At the DFT-LDA level, MgGaBi in F-43m shows a cell volume per atom of 25.3 A^3/atom.
At the vdW-DF2 level, LuTi₂Ga₄ in I4/mmm (+3.6% strain applied along the [001] axis) shows a cell volume per atom of 19.3 A^3/atom.
At the MACE-MPA-0 (machine-learned potential) level, HfZn in P4/nmm shows a cell volume per atom of 18.4 A^3/atom.
At the rev-vdW-DF2 level, PdPtF6 in R-3 shows a cell volume per atom of 13.1 A^3/atom. Measurements on it find a volume of 13.11 Å³/atom (diffraction).
According to PET-OMAD-S (machine-learned potential), Si₂GeGa in Cm (remark: doubtful: it relaxed to a cell whose proportions differ from the given one's by over 8%) has a cell volume per atom of 18.1 A^3/atom.
At the DFT-LDA level, AgZrZn2 in Amm2 shows a cell volume per atom of 16.0 A^3/atom.
At the HSE12s level, Sc2CuAl3 in Cm shows a cell volume per atom of 17.9 A^3/atom.
At the DFT (PBEsol) level, Cr2FeIr9 in P-3m1 shows a cell volume per atom of 13.4 A^3/atom.
According to DFT (PBEsol), NaVCl₆ in R3̄ (remark: doubtful: two programs disagree under PBEsol) has a cell volume per atom of 25.9 A^3/atom.
At the HSE06 hybrid DFT level, InAl₄SbAs₄ in R3m shows a cell volume per atom of 25.2 A^3/atom.
At the r2SCAN meta-GGA level, TaB3 in C2/m shows a cell volume per atom of 9.8 A^3/atom.
According to r2SCAN meta-GGA, AgLaY in Cmcm has a cell volume per atom of 28.4 A^3/atom.
At the BEEF-vdW level, FePb₂ in P4₂/mnm (remark: not the ground state; doubtful) shows a cell volume per atom of 26.3 A^3/atom.
At the r2SCAN+rVV10 level, Ti₂Co₂Ag in Immm shows a cell volume per atom of 14.2 A^3/atom.
According to DFT (PBEsol), rhombohedral BiFeO₃ (biaxially strained by -1% in the (0001) plane) has a cell volume per atom of 12.0 A^3/atom. In experiments on unstrained BiFeO3 (R3c), the volume is 12.48 Å³/atom (diffraction).
According to PET-OMat-S (machine-learned potential), Zr₃Au₂Ga in P4/mmm has a cell volume per atom of 19.4 A^3/atom.
According to r2SCAN meta-GGA, RaSnF₆ in R3̄ has a cell volume per atom of 15.4 A^3/atom.
According to r2SCAN meta-GGA, Hf₂ZrTiO₈ in Cmm2 (biaxially strained by -1.2% in the (001) plane) has a cell volume per atom of 11.9 A^3/atom.
According to DFT (PBEsol), AuInSn in R3̄m has a cell volume per atom of 24.0 A^3/atom.
At the AM05 level, VWO2 in R-3m shows a cell volume per atom of 10.4 A^3/atom.
According to r2SCAN meta-GGA, ZnGaNO in Pmc2₁ has a cell volume per atom of 11.7 A^3/atom.
According to MACE-MPA-0 (machine-learned potential), Y₂IrNiB₂N₂ in P4̄m2 has a cell volume per atom of 12.0 A^3/atom.
According to PET-OMAD-S (machine-learned potential), Cd3BeSeTe3 in R3m has a cell volume per atom of 29.5 A^3/atom.
At the DFT (PBEsol) level, Cd₂Zn₃Se₃Te₂ in R3m (biaxially strained by +0.5% in the (112̄0) plane) shows a cell volume per atom of 27.0 A^3/atom.